First-principles data

An ultrathin sheet of HfSSe was studied in MS2, where its calculated electronic band gap equals 1.02 eV.
Within HSE06@PBE, trigonal Pb₃S₂Se [P3̄m1] (uniaxial [112̄0] strain of +0.75%) is found to have a calculated minimum vertical band gap of 0.592 eV.
orthorhombic ordered W₀.₂Mo₀.₈C [Amm2] (+0.8% biaxial strain parallel to (001)) was studied in DFT-PBEsol, where its V/N equals 10.3 Å³/atom.
Within rigid-ion Morse (force field), anatase TiO₂ (uniaxial [001] strain of -2%) is found to have a lowest optical phonon frequency at Γ (imaginary shown as negative) of 260.4 cm⁻¹.
Within PBEsol+D3(BJ), rhombohedral ordered AlSb₀.₂As₀.₈ [R3m] is found to have a V/N of 23.9 Å³/atom.
tetragonal BaPbSn₂O₆ [P4/mmm] was studied in revPBE+D3 (remark: doubtful), where its hole effective mass (harmonic mean over directions) equals 1.545 m_e.
tetragonal Ca₂InTaO₆ [P4/mmm] was studied in MACE-MPA-0 (machine-learned potential), where its lowest optical phonon frequency at Γ (imaginary shown as negative) equals -155.0 cm⁻¹.
Within DFT (r2SCAN), tetragonal ordered Zr₀.₅Hf₀.₅Se₂ [P4/mmm] (remark: doubtful) is found to have a mean density of states in a window of roughly ±0.2 eV centred on EF of 0.208 states/eV per atom.
hexagonal ZnCdAsCl [P6̄m2] was studied in DFT-PBEsol, where its calculated density equals 4.932 g/cc, its average nearest-neighbor distance equals 2.633 Å, its a-axis lattice constant equals 4.560 Å, its unit-cell parameter c equals 5.388 Å and its mean Zn-site bond distance (CN = 5) equals 2.657 Å.
Within MS2, cubic AuCu [Pm3̄m] (remark: doubtful: it includes the strain energy of another functional's geometry) is found to have an E_f of -0.02 eV atom⁻¹. When AuCu (P4/mmm) is measured, the formation enthalpy is -18 kJ/mol.
Within DFT-PBE, trigonal Pb₂HgS₂Te [P3m1] is found to have a bulk modulus B of 22 GPa.
triclinic CaZnPt₂F₁₂ [P1̄] was studied in PBEsol0, where its calculated electronic band gap equals 5.14 eV.
B3 ZnO was studied in hybrid DFT (HSE06), where its calculated electronic band gap equals 2.29 eV. When it is measured, the band gap is 3.27 eV (zinc blende).
Within revPBE+D3(BJ), BaB6 [Pm-3m] (+3% biaxial strain in the (111) plane) (remark: without LO-TO splitting) is found to have a highest phonon wavenumber at q = 0 (without LO–TO splitting) of 1076 cm⁻¹.
Within DFT-PBE, rhombohedral PdNi [R3̄m] (relaxed from R3̄m) is found to have an a-axis lattice constant of 2.690 Å, a unit-cell parameter c of 25.54 Å, a calculated density of 10.28 g/cc, an average nearest-neighbor distance of 2.536 Å and a minimum distance from Pd to any other atom of 2.632 Å.
cubic Ag₂AuBi [F4̄3m] was studied in DFT-PBE, where its V/N equals 21.2 Å³/atom.
Within DFT (LDA), hexagonal Sn₃Sb₄ [P6₃/m] is found to have a lowest optical phonon frequency at Γ (imaginary shown as negative) of -42.05 cm⁻¹.
Within DFT-PBEsol, a sheet of Ti3S5Se is found to have an average nearest-neighbor distance of 2.404 Å, a height difference Δz between the highest and lowest atoms of 3.033 Å, an a-axis lattice constant of 3.365 Å, a lattice parameter b of 17.53 Å and a mean Ti-site bond distance (CN = 6) of 2.424 Å.
rhombohedral LiAsO₂ [R3̄m] (in the LiSbO₂ lattice) was studied in DFT (LDA), where its calculated minimum vertical band gap equals 1.560 eV.
Within DFT-PBE, trigonal ScCu₂GaO₄ [P3̄m1] is found to have an elastic tensor component C33 of 395.6 GPa and an elastic tensor component C44 of 24.07 GPa.
ZnSiN2 [P21/c] (-1.5% biaxial strain in the (001) plane) was studied in SevenNet-l3i5 (machine-learned potential), where its ΔE vs. the undeformed cell equals 4.786 meV per atom and its mean in-plane normal stress in the tension-positive convention equals -4.630 GPa.
ScAlN2 [P4/mmm] was studied in AM05, where its elastic tensor component C33 equals 401.7 GPa and its elastic tensor component C44 equals 205.2 GPa.
Within revPBE, Zr2V [P-6m2] (remark: doubtful) is found to have a mean magnitude of the group velocity on the Fermi surface of 2.523 10⁵ m/s.
Within DFT-PBEsol, hexagonal Zn₂PBr [P6̄m2] is found to have a lowest optical phonon frequency at Γ (imaginary shown as negative) of -121.1 cm⁻¹.